{"formula": "Pb₄Mg₂Se₅Te", "sg": "P-3m1", "case": "at the lattice parameters of Pb₄Cd₂Se₅Te", "xc": "hybrid DFT (HSE06)", "calculated band-gap energy [eV]": 0.92}
{"formula": "YRh₂Si₂", "sg": "I4/mmm", "xc": "PET-OMat-S (machine-learned potential)", "ω_max(Γ) of the simulation cell [cm⁻¹]": 433.5}
{"formula": "C₂F₃N", "sg": "Cmc2₁", "case": "pressurized to 3 GPa", "xc": "DFT (LDA)", "remark": "doubtful", "hole effective mass mh* harmonically averaged over directions [m₀]": 4.143}
{"formula": "ScBN2", "sg": "C2/m", "case": "+2% uniaxial strain along [100]", "xc": "DFT (r2SCAN)", "lattice parameter a [Å]": 11.37, "unit-cell edge length b [Å]": 2.695, "lattice parameter c [Å]": 5.430, "density [g/cm3]": 3.725, "average nearest-neighbor distance ⟨dNN⟩ [Å]": 1.659, "shortest N–neighbor distance in the first coordination shell [Å]": 1.420}
{"formula": "Hf3PO", "sg": "Cmcm", "xc": "DFT (r2SCAN)", "density [g/cm3]": 12.60, "average nearest-neighbor distance ⟨dNN⟩ [Å]": 2.335, "lattice parameter a [Å]": 3.408, "unit-cell edge length b [Å]": 10.96, "lattice parameter c [Å]": 8.225, "mean bond length between the O site and its 6 nearest neighbours [Å]": 2.300}
{"formula": "KNbS2", "sg": "P-6m2", "xc": "hybrid DFT (HSE06)", "lattice parameter a [Å]": 3.437, "lattice parameter c [Å]": 7.763, "density [g/cm3]": 4.100, "average nearest-neighbor distance ⟨dNN⟩ [Å]": 2.648}
{"formula": "BaSrCuP₂", "sg": "Cmc2₁", "case": "+1% equibiaxial strain in (001)", "xc": "r2SCAN-L", "N(E) within ~0.2 eV of EF [states/eV per atom]": 0.613}
{"formula": "CuAl", "sg": "Pm-3m", "xc": "DFT-PBEsol", "volume [Å^3/atom]": 13.0, "observed": "CuAl (C2/m): volume = 14.03 Å³/atom (diffraction)"}